HSE06 gives a (110)-oriented rock salt PbPo surface (d_slab = 13.9 Å) an IP of 4.84 eV.

r2SCAN predicts that a (010)-oriented Na₂ZrSe₃ surface [C2/m, #12] (d_slab = 17.9 Å) has an IP of 5.91 eV.

r2SCAN+D3(BJ)-ATM predicts that the (001) surface of LiPoO2Br [P21/m] (14.3 Å film) has an IP of 6.00 eV.

vdW-DF2 gives a (010)-oriented Cd₂HgS₃ surface [Cmc2₁, #36] (d_slab = 7.2 Å) an IP of 6.03 eV.

vdW-DF gives a slab model of the (001) surface of CsHg₂GaSe₄ (roughly 9 angstroms thick, using the ordered phase's crystallographic axes, outermost mercury atoms replaced by cadmium) an IP of 5.38 eV.

r2SCAN+D4 gives a (100)-oriented ordered In₀.₂Ga₀.₂Al₀.₆P surface [Imm2, #44] (d_slab = 7.8 Å) an IP of 5.70 eV.

r2SCAN predicts that a (100)-oriented ordered In₀.₆Al₀.₄P₀.₈As₀.₂ surface [Imm2, #44] (d_slab = 8.1 Å) has an IP of 5.54 eV.

r2SCAN gives a (001)-oriented BaHfSe₃ surface [Cmcm, #63] (d_slab = 7.8 Å) an IP of 4.62 eV.

N12-SX gives a (100)-oriented Mg₂C₃ surface [C2/m, #12] (d_slab = 14.0 Å) an IP of 4.24 eV.

PBEsol gives a (101)-oriented surface of anatase (TiO₂) (d_slab = 14.0 Å) an IP of 7.46 eV. As measured, it has an ionisation energy of 8.07 eV ((101) face, photoelectron spectroscopy).

PBEsol predicts that a (001)-oriented Ba₅P₄ surface [Cmce, #64] (d_slab = 8.3 Å) has an IP of 2.22 eV.

HSEsol gives a 2D sheet of ZrS₃ an IP of 6.66 eV.

HSE12 predicts that a (100)-oriented ordered Zr₀.₅Ti₀.₅O₂ surface [P-42₁m, #113] (d_slab = 7.1 Å) has an IP of 8.95 eV.

LDA gives a (001)-oriented SnF₃ surface [Fm-3m, #225] (d_slab = 4.3 Å) an IP of 8.57 eV.

HISS gives a (100)-oriented ordered Cd₀.₆Hg₀.₄S₀.₈Se₀.₂ surface [I-4m2, #119] (d_slab = 6.3 Å) an IP of 6.20 eV.

HSE03 gives a (010)-oriented CuPS surface [Pnma, #62] (d_slab = 5.3 Å) (remark: doubtful: this k-mesh is coarse for a metal) an IP of 5.37 eV.